Calculated properties

[r²SCAN] Ti in P6/mmm, -1% uniaxial strain along [1-100]: density of states within about 0.2 eV of the Fermi level = 0.795 states/eV per atom, mean Fermi velocity = 2.253 10⁵ m/s, Drude plasma energy (mean over directions) = 2.807 eV, resistivity times mean free path, ρλ (mean over directions) = 18.57 10⁻¹⁶ Ω m², energy relative to the unstrained cell = 0.976 meV/atom, uniaxial stress, positive in tension = -1.756 GPa [measured: unstrained Ti (P63/mmc): plasma energy 2.52 eV (Drude fit by eye to infrared optical constants)]